First-principles data

crystal & space group & case & method & remark & result & expt. \\
\hline
HgZn3S4 (mercury zinc sulfide) & P3m1 & under biaxial strain of -0.75% in the (0001) plane & DFT (PBE) & - & lattice constant a 3.898 Å; lattice constant c 13.09 Å; density 5.061 g/cm³; mean distance to the nearest neighbour 2.378 Å; shortest distance from Hg to its first shell of neighbours 2.540 Å; longest distance from Hg to its first shell of neighbours 2.541 Å & - \\
FeCo2Ni3 & C2/m & at 5 GPa & DFT (PBEsol) & - & lattice constant a 7.838 Å; lattice constant b 3.420 Å; lattice constant c 4.915 Å; density 9.378 g/cm³; mean distance to the nearest neighbour 2.412 Å; shortest distance from Ni to its first shell of neighbours 2.417 Å & - \\
Hf2ZrVSe8 (hafnium zirconium vanadium selenide) & P-3m1 & - & PBE+D3(BJ) & - & lattice constant a 3.649 Å; lattice constant c 23.83 Å; density 6.834 g/cm³; mean distance to the nearest neighbour 2.631 Å; shortest distance from Se to its first shell of neighbours 2.543 Å; longest distance from Se to its first shell of neighbours 2.669 Å & - \\
γ-TiCu & P4/nmm & at 6 GPa & DFT (PBE) & - & lattice constant a 3.078 Å; lattice constant c 5.851 Å; density 6.676 g/cm³; mean distance to the nearest neighbour 2.570 Å; shortest distance from Cu to its first shell of neighbours 2.532 Å; longest distance from Cu to its first shell of neighbours 3.121 Å & TiCu (B11, P4/nmm) at ambient pressure: a = 3.12, c = 5.92 Å; TiCu (amorphous) at ambient pressure: density 6.25 g/cm³ \\
NbMo2CrN4 (niobium molybdenum chromium nitride) & P2/m & - & DFT (PBEsol) & - & lattice constant a 4.870 Å; lattice constant b 2.829 Å; lattice constant c 5.552 Å; density 8.528 g/cm³; mean distance to the nearest neighbour 2.114 Å; β of the conventional cell 90.01 ° & - \\
Mn6RuPdN2 (manganese ruthenium palladium nitride) & P4/mmm & - & DFT (PBE) & doubtful & lattice constant a 3.879 Å; lattice constant c 7.773 Å; density 8.025 g/cm³; mean distance to the nearest neighbour 2.093 Å & - \\
InGa2Al3Sb6 (indium gallium aluminum antimonide) & Pm & - & r2SCAN meta-GGA & - & lattice constant a 7.618 Å; lattice constant b 4.405 Å; lattice constant c 10.78 Å; density 4.891 g/cm³; mean distance to the nearest neighbour 2.674 Å; β of the conventional cell 90.02 ° & - \\
tetragonal HfO2 & - & uniaxial [001] strain of -1.2% & DFT (PBEsol) & - & lattice constant a 3.570 Å; lattice constant c 5.083 Å; density 10.79 g/cm³; mean distance to the nearest neighbour 2.072 Å; shortest distance from Hf to its first shell of neighbours 2.072 Å; longest distance from Hf to its first shell of neighbours 2.072 Å & unstrained HfO2 (phase not stated): density 10.108 g/cm³ (X-ray diffraction) \\
Ge2Ni3Pt5Si6 & Pm & uniaxial [100] strain of -2.4% & DFT (PBE) & - & lattice constant a 5.410 Å; lattice constant b 3.583 Å; lattice constant c 11.94 Å; density 10.52 g/cm³; mean distance to the nearest neighbour 2.380 Å; shortest distance from Pt to its first shell of neighbours 2.391 Å & - \\
La2AlGaO6 (lanthanum aluminum gallium oxide) & R-3 & under 20 GPa pressure & DFT (PBE) & - & lattice constant a 5.334 Å; lattice constant c 12.91 Å; density 7.367 g/cm³; mean distance to the nearest neighbour 1.976 Å; shortest distance from Ga to its first shell of neighbours 1.933 Å; longest distance from Ga to its first shell of neighbours 1.933 Å & - \\
Co2Ir2NiCu3 intermetallic & P1 & under biaxial strain of -0.8% in the (001) plane & DFT (PBE) & - & lattice constant a 4.468 Å; lattice constant b 5.167 Å; lattice constant c 8.634 Å; density 12.71 g/cm³; mean distance to the nearest neighbour 2.503 Å; shortest distance from Co to its first shell of neighbours 2.451 Å & - \\
Sc3PbC (scandium lead carbide) & Pm-3m & - & DFT (PBE) & - & lattice constant a 4.560 Å; density 6.199 g/cm³; mean distance to the nearest neighbour 2.469 Å; shortest distance from Sc to its first shell of neighbours 2.280 Å; longest distance from Sc to its first shell of neighbours 2.280 Å & a = 4.528 Å (cubic antiperovskite) \\
cubic LaO3Ti & - & under 4 GPa pressure & DFT (PBEsol) & - & lattice constant a 3.883 Å; density 6.658 g/cm³; mean distance to the nearest neighbour 2.102 Å; mean distance from the La site to its 12 nearest neighbours 2.746 Å & LaO3Ti (Pm-3m) at ambient pressure: a = 3.92 Å (diffraction) \\
Al4HfZrC5 (aluminum hafnium zirconium carbide) & R3m & - & DFT (PBEsol) & - & lattice constant a 3.321 Å; lattice constant c 40.76 Å; density 5.602 g/cm³; mean distance to the nearest neighbour 2.080 Å; shortest distance from Zr to its first shell of neighbours 2.347 Å; longest distance from Zr to its first shell of neighbours 2.365 Å & - \\
rhombohedral BiFeO3 & R3c & -0.75% biaxial strain in the (0001) plane & DFT (PBEsol) & - & lattice constant a 5.503 Å; lattice constant c 13.72 Å; density 8.657 g/cm³; mean distance to the nearest neighbour 2.006 Å; shortest distance from O to its first shell of neighbours 1.931 Å; longest distance from O to its first shell of neighbours 2.424 Å & unstrained BiFeO3 (R3c): density 8.31 g/cm³ (polycrystal, pycnometer); unstrained BiFeO3 (rhombohedral perovskite, R3c): a = 5.574, c = 13.858 Å (powder, calcined at 860 C, multiphase sample, XRD Rietveld) \\
ScAlO3 (scandium aluminum oxide) & C2/c & under 8 GPa pressure & r2SCAN meta-GGA & - & lattice constant a 8.670 Å; lattice constant b 5.086 Å; lattice constant c 5.020 Å; density 4.382 g/cm³; mean distance to the nearest neighbour 1.887 Å; shortest distance from Al to its first shell of neighbours 1.849 Å & ScAlO3 (perovskite, Pnma) at ambient pressure: density 4.28 g/cm³ \\
CrO4RbSb & R-3 & - & PBE+U & - & lattice constant a 5.410 Å; lattice constant c 29.41 Å & - \\
TbNi4Si (terbium nickel silicide) & Cmmm & under biaxial strain of -1% in the (001) plane & DFT (PBE) & - & lattice constant a 5.025 Å; lattice constant b 8.093 Å; lattice constant c 3.987 Å; density 8.638 g/cm³; mean distance to the nearest neighbour 2.440 Å; shortest distance from Si to its first shell of neighbours 2.374 Å & TbNi4Si (Cmmm): a = 5.058, b = 8.213, c = 3.948 Å (298 K, powder X-ray diffraction, on the paper's own axes) \\
Al3V3N8 & P-6 & - & DFT-LDA & - & lattice constant a 7.953 Å; lattice constant c 3.087 Å; density 3.397 g/cm³; mean distance to the nearest neighbour 1.758 Å & - \\
Ag2S (silver sulfide) & Cmcm & under biaxial strain of -0.5% in the (001) plane & DFT (PBEsol) & - & lattice constant a 4.643 Å; lattice constant b 6.886 Å; lattice constant c 7.243 Å; density 7.107 g/cm³; mean distance to the nearest neighbour 2.418 Å; shortest distance from Ag to its first shell of neighbours 2.396 Å & unstrained Ag2S (acanthite, P21/c): density 7.3 g/cm³ (specific gravity) \\
α-B & - & uniaxial [1-100] strain of -1.5% & DFT (PBEsol) & - & lattice constant a 4.829 Å; lattice constant c 12.52 Å; density 2.533 g/cm³; mean distance to the nearest neighbour 1.716 Å; shortest distance from B to its first shell of neighbours 1.665 Å; longest distance from B to its first shell of neighbours 2.012 Å & unstrained B (α-rhombohedral, R-3m): a = 4.91, c = 12.57 Å; unstrained B (β-rhombohedral, R-3m): density 2.35 g/cm³ (293 K) \\
Ni2O4Zn spinel & - & ferromagnetic order & DFT (PBEsol) & - & lattice constant a 8.159 Å; density 6.036 g/cm³; mean distance to the nearest neighbour 1.939 Å & - \\
Na2LiNi3O6 (sodium lithium nickel oxide) & P-1 & - & DFT (PBEsol) & - & lattice constant a 2.984 Å; lattice constant b 6.061 Å; lattice constant c 6.614 Å; density 4.819 g/cm³; mean distance to the nearest neighbour 1.967 Å; shortest distance from Na to its first shell of neighbours 2.242 Å & - \\
MgZn2O3 (magnesium zinc oxide) & Cm & under biaxial strain of +1.2% in the (100) plane & r2SCAN meta-GGA & - & lattice constant a 11.64 Å; lattice constant b 3.296 Å; lattice constant c 7.734 Å; density 4.696 g/cm³; mean distance to the nearest neighbour 1.976 Å; shortest distance from Zn to its first shell of neighbours 1.975 Å & - \\
Ag2FeO4Si & Pc & - & PBE+U & - & lattice constant a 5.632 Å; lattice constant b 5.709 Å; lattice constant c 8.723 Å; β of the conventional cell 128.0 ° & - \\
γ-CdH2O2 & - & - & DFT (PBEsol) & - & lattice constant a 6.569 Å; lattice constant b 10.05 Å; lattice constant c 3.431 Å; density 4.955 g/cm³; mean distance to the nearest neighbour 1.244 Å; β of the conventional cell 120.0 ° & b = 10.223 Å (X-ray diffraction, on the paper's own axes), density 4.81 g/cm³ (γ, monoclinic Im, powder, directly measured density, not X-ray) \\
SrPbNb2O6 (strontium lead niobium oxide) & P4/mmm & uniaxial [001] strain of -2% & DFT (PBE) & - & lattice constant a 4.087 Å; lattice constant c 8.004 Å; density 7.161 g/cm³; mean distance to the nearest neighbour 2.187 Å; shortest distance from O to its first shell of neighbours 1.986 Å; longest distance from O to its first shell of neighbours 2.044 Å & - \\
Ho6Ni2Sn & Immm & - & DFT (PBE) & - & lattice constant a 9.228 Å; lattice constant b 9.646 Å; lattice constant c 10.12 Å & - \\
ZrTi3N4 (zirconium titanium nitride) & C2/m & - & DFT (PBE) & - & lattice constant a 10.18 Å; lattice constant b 3.072 Å; lattice constant c 5.343 Å; density 5.872 g/cm³; mean distance to the nearest neighbour 2.117 Å; β of the conventional cell 99.95 ° & - \\
CoAg2Cu & Pmm2 & at 12 GPa & DFT (PBEsol) & - & lattice constant a 2.606 Å; lattice constant b 4.338 Å; lattice constant c 4.605 Å; density 10.79 g/cm³; mean distance to the nearest neighbour 2.571 Å; shortest distance from Co to its first shell of neighbours 2.576 Å & - \\
CoCu2Al6 & I4/mmm & at 3 GPa & DFT-LDA & - & lattice constant a 3.945 Å; lattice constant c 16.94 Å; density 4.383 g/cm³; mean distance to the nearest neighbour 2.405 Å; mean distance from the Co site to its 8 nearest neighbours 2.390 Å & - \\
Al3As2InP2 & Pmm2 & - & r2SCAN meta-GGA & - & lattice constant a 4.005 Å; lattice constant b 4.017 Å; lattice constant c 11.37 Å; density 3.699 g/cm³; mean distance to the nearest neighbour 2.427 Å; shortest distance from As to its first shell of neighbours 2.443 Å & - \\